Calculated properties

With r²SCAN, we obtain for the helium interstitial in tetragonal NaTi$_{3}$Ru$_{3}$AlTe (I$\bar{4}$m2) a He–host binding energy for a single guest atom of -0.61 eV, a relaxation volume of one He interstitial of 7.0 Å3 and a Δμ$_{tot}$ of the cell upon incorporation of a single He atom of 0.00 Bohr magnetons.

Calculations on the hexagonal Hf$_{2}$Pd$_{4}$Pt$_{9}$(0001) surface (P6$_{3}$/mcm) (slab: large) with r²SCAN yield a meta-GGA (r2SCAN) adsorption energy for *H of -0.39 eV, a ΔE$_{ads}$(OH) at the r²SCAN level of 1.11 eV and an atomic hydrogen adsorption energy minus OH adsorption energy from the r²SCAN meta-GGA of -1.50 eV.

Calculations on tetragonal Ba$_{2}$SrH$_{4}$(CN$_{2}$) (P4/mbm) with PBEsol ΔSCF, scaled to measurement yield an estimated position of the lowest-energy 4f–5d absorption of trivalent cerium of 2.09 eV.

Calculations on the monoclinic N$_{3}$SO$_{2}$F(110) surface (Cc) with r2SCAN+rVV10 yield a γ$_{surf}$ of 0.15 J m-2.

Calculations on orthorhombic Y$_{3}$TaN$_{4}$ (Cmmm) with r²SCAN yield a mean atomic volume of 13.2 Å3/atom.

With r²SCAN, we obtain for cubic Sc$_{2}$RuPt (Fm$\bar{3}$m) a shear modulus G of 69 GPa and an elastic modulus (E) of 181 GPa.

With HSE06, we obtain for SrRu4O12 (P2/m) a calculated VBM–CBM gap of 1.18 eV.

Calculations on RbK3Sc36Zr16O8 (P-6m2) with r²SCAN (remark: the magnetic order is undecided) yield a magnetic moment of 0.19 μB/atom.

With r²SCAN, we obtain for monoclinic LuV$_{31}$C$_{31}$H (C2/m) a formation enthalpy of -0.53 eV/atom.

Calculations on trigonal HfTaMoO$_{6}$ (P$\bar{3}$1c) with r2SCAN+U+rVV10 yield a magnetic moment of 0.00 μB/atom.

Calculations on hexagonal LiYGe (P$\bar{6}$2m) with r²SCAN yield a formation enthalpy of -0.82 eV/atom.

Calculations on monoclinic CuVO$_{2}$(OH)$_{2}$ (C2/c) with r2SCAN+rVV10 yield a formation enthalpy of -1.52 eV/atom.

Calculations on Y4Sc3Pd4 (Cmc21) with r²SCAN yield a B$_{0}$ of 66 GPa.

Calculations on rhombohedral Mg$_{4}$TeSe$_{3}$ (R$\bar{3}$m) with r2SCAN+rVV10 yield a B$_{0}$ of 63 GPa.

With r²SCAN, we obtain for the rhombohedral NaAgF$_{2}$(11$\bar{2}$6) surface (R$\bar{3}$m) a γ$_{surf}$ of 0.50 J m-2.

With r2SCAN+rVV10, we obtain for tetragonal Na$_{2}$Mg$_{2}$OS$_{2}$ (I4/mmm) a magnetic moment of 0.00 μB/atom.

Calculations on trigonal FeRh$_{3}$Zn$_{2}$ (P$\bar{3}$m1) with r²SCAN yield a magnetic moment of 0.00 μB/atom.

With r²SCAN, we obtain for the monoclinic GdDy$_{3}$Ni$_{4}$(100) surface (Pm) a γ$_{surf}$ of 1.30 J m-2.

Calculations on orthorhombic Fe$_{5}$Co$_{6}$Si (Immm) with r²SCAN yield a formation energy E$_{f}$ of the most favorable swap defect between two different elements of -0.07 eV.

Calculations on rhombohedral BiAs (R3m) with r2SCAN+rVV10 yield a ρ of 8.46 g cm⁻³, a formation energy with respect to competing phases of -46 meV atom⁻¹, an E$_{coh}$ of 2.85 eV/atom and an electronic DOS g(E$_{F}$) of 0.02 per eV per atom.

Calculations on hexagonal MoRu$_{7}$ (P$\bar{6}$m2) with r²SCAN yield a formation enthalpy of -0.04 eV/atom.

With r2SCAN+U, we obtain for orthorhombic FeNbO$_{4}$ (Pmma) a calculated VBM–CBM gap of 0.99 eV. When FeNbO4 (alloy, Pbcn) is measured, the band gap is 2.08 eV (photoelectrochemical spectral response).

With G0W0 with the Wannier-Mott model (from r2SCAN), we obtain for tetragonal MgGa$_{2}$SiP$_{4}$ (I$\bar{4}$) (remark: with the binding by the Wannier-Mott model) a calculated G0W0+BSE optical gap of 2.24 eV and an energy of the lowest-lying direct excitonic state at the G₀W₀+BSE level of 2.24 eV.

With DD-RSH-CAM with spin-orbit coupling, we obtain for rhombohedral Cs$_{4}$NbSbS$_{3}$ (R3m) a calculated energy by which the lowest direct gap exceeds the band gap with the DD-RSH-CAM functional of 0.15 eV.

Calculations on orthorhombic Hf$_{3}$CoSi$_{3}$ (Cmcm) with r²SCAN yield a formation enthalpy of -0.84 eV/atom.

With r2SCAN+D4, we obtain for trigonal GaGeS$_{2}$ (P$\bar{3}$m1) a shear modulus G of 22 GPa and an elastic modulus (E) of 54 GPa.

Calculations on LiSbSeS (Cc) with HSE06 yield a calculated VBM–CBM gap of 0.19 eV.

With r2SCAN+rVV10, we obtain for the monoclinic NdRhO$_{3}$(100) surface (P2$_{1}$/m) (remark: about 1.9 eV less on a face of like energy; 4f levels left out) a semilocal ionization energy of 4.60 eV and a depth of the conduction band minimum below the vacuum level in semilocal DFT of 3.64 eV.

Calculations on orthorhombic Zr$_{2}$VAl$_{3}$ (Cmcm) with r²SCAN yield a magnetic moment of 0.00 μB/atom.

With HSEsol, we obtain for monoclinic K₈Ba₈Nb₇ReS₃₂ (Pm) (no spin) a formation enthalpy of -1.52 eV/atom.

Calculations on CsHf3Sn2Bi3 (P6/mmm) with HSE06 yield a calculated VBM–CBM gap of 0.00 eV.

Calculations on cubic Sr$_{2}$TiGeO$_{6}$ (Fm$\bar{3}$m) (ion: O, by: vacancy, directions: 3) with r2SCAN (on a learned potential's structures, which DFT didn't relax again where its forces were small, with any size correction from that potential's own relaxations) yield an E$_{m}$ (O vacancy, 3D) of 0.68 eV.